CrSbF10 (space group P21/c)
functional: r2SCAN+U+rVV10
density: 3.91 g/cm³
energy above competing phases: -19 meV/atom

MgO
functional: HSE06
calculated band gap: 6.54 eV
measured: band gap = 7.8 eV